Simulation summary

Formula, Space group, System, Theory, Result, expt.
rhombohedral ZnTe, "R3̄m, #166", -, DFT-LDA, theoretical smallest direct gap 0.705 eV, ZnTe (F-43m): band gap = 2.26 eV (bulk)
Ge3SnTe4, R-3m, -, DFT-LDA, theoretical smallest direct gap 0.191 eV, -
monoclinic Ca₆S₅Se, "C2/m, #12", at 2 GPa, HISS, theoretical smallest direct gap 4.388 eV, -
trigonal Na₂O, "P3̄m1, #164", -, rev-vdW-DF2, theoretical smallest direct gap 0.497 eV, -
cubic RbCaBr₃, "Pm3̄m, #221", -, GW (G0W0@HSE06), theoretical smallest direct gap 7.176 eV, -
KRhSe2, R-3m, on the lattice of RbRhSe2, mBJ, theoretical smallest direct gap 1.688 eV, -
orthorhombic HfTi₂GeO₈, "Cmmm, #65", on the lattice of HfSn2GeO8, HSE, theoretical smallest direct gap 3.260 eV, -
monoclinic Ge₅SSeTe₃, "Cm, #8", -1% biaxial strain in the (001) plane, HSE, "theoretical smallest direct gap 0.976 eV; energy relative to the unstrained cell 0.971 meV/atom; mean in-plane stress, positive in tension -0.618 GPa", -
Fr2NbSeCl5, I4mm, -1.5% uniaxial strain along [001], HSE, theoretical smallest direct gap 2.755 eV, -
1T-HfSe₂, -, -, PBE0, theoretical smallest direct gap 2.912 eV, "smallest direct gap = 2.02 eV (1T, reflectivity)"
orthorhombic MgCd₃SeTe₃, "Pmm2, #25", +1% uniaxial strain along [010], vdW-DF-cx, theoretical smallest direct gap 0.806 eV, -
CdGaAlSSe3, P1, -1% biaxial strain in the (001) plane, HSE, "theoretical smallest direct gap 2.989 eV; energy relative to the unstrained cell 0.724 meV/atom; mean in-plane stress, positive in tension -0.463 GPa", -
tetragonal K₂SrMgP₂, "P4̄m2, #115", -, HSE, theoretical smallest direct gap 2.079 eV, -
tetragonal KNaMg₂P₂, "P4mm, #99", -, HSE, theoretical smallest direct gap 2.270 eV, -
CsLaLuF7, Amm2, -, TPSS, theoretical smallest direct gap 6.745 eV, -
cubic CsO₄Cl, "F4̄3m, #216", -, GGA-PBEsol, theoretical smallest direct gap 5.549 eV, -
trigonal Rb₃BrI₂, "P3̄m1, #164", on the lattice of K3BrI2, HSE12, theoretical smallest direct gap 5.383 eV, -
tetragonal ordered Mg₀.₂₅Zn₀.₇₅S, "P4̄m2, #115", -, HLE17, theoretical smallest direct gap 3.538 eV, "Mg0.25Zn0.75S (alloy, P63mc): band gap = 3.95 eV (film, 300 K, optical transmission)"
monoclinic AlBN₂, "Cm, #8", +0.5% biaxial strain in the (100) plane, MN15, theoretical smallest direct gap 6.313 eV, -
B8 BaO, -, "+2% biaxial strain in the (10-10) plane, other dimensions held", AM05, theoretical smallest direct gap 2.497 eV, "unstrained BaO (NaCl type, Fm-3m): smallest direct gap = 3.98 eV (single crystal, 2 K, direct gap at X point)"
rhombohedral CdAl₄As₄S, "R3m, #160", "+1.5% biaxial strain in the (0001) plane, other dimensions held", r2SCAN0, theoretical smallest direct gap 3.223 eV, -
cubic TaIrCuAl, "F4̄3m, #216", -, HSE, theoretical smallest direct gap 1.707 eV, -
tetragonal Rb₂Sr₂AsSb, "P4mm, #99", on the lattice of Rb2Ca2AsSb, TASK, theoretical smallest direct gap 2.950 eV, -
orthorhombic NaLiTe, "Pnma, #62", -, r2SCAN+SOC, theoretical smallest direct gap 2.869 eV, -